First-principles data

- Ce₃TiO₈ (C2/m, monoclinic): MACE-MPA-0+D3(BJ) (machine-learned potential) V/N 12.3 A^3/atom
- TiTa (Cmmm, orthorhombic), -2.4% uniaxial strain along [100]: r²SCAN V/N 17.5 A^3/atom
- AgCd (Fd3̄m, cubic): PBE V/N 19.0 A^3/atom; vs experiment: AgCd (Pm-3m): volume 18.46 Å³/atom (diffraction)
- trilithium bismuthide (P6₃/mmc, hexagonal): PBEsol V/N 20.9 A^3/atom
- MoSeTe (P-6m2): r2SCAN+rVV10 V/N 23.0 A^3/atom
- Pb₂CuTeO₆ (I4/m, tetragonal): PBEsol V/N 12.9 A^3/atom
- Pd₃Zn₃SnGe (Pm, monoclinic), +1.2% biaxial strain in the (001) plane: PBEsol V/N 15.4 A^3/atom
- ZrSi₂O₆ (C222, orthorhombic), at 3 GPa: rigid-ion Morse (force field) V/N 17.2 A^3/atom